Computed values

crystal	space group	expt.	method	volume per atom [A^3/atom]
Nb3NiSi3	C2/m	-	r²SCAN	14.8
Cl6Cu3Rh	R-3	-	r²SCAN	21.6
BaTaAsO5	Pnma	-	r²SCAN	15.7
BaScSn	I4/mmm	-	GGA-PBE	34.6
CsInO2	P63/mmc	-	r²SCAN	17.0
CoY2	I4/mcm	-	GGA-PBE	23.4
AsI2Y2	R-3m	-	vdW-DF-cx	30.7
ErPd2Si2	I4/mmm	volume = 16.34 Å³/atom (diffraction)	r²SCAN	16.7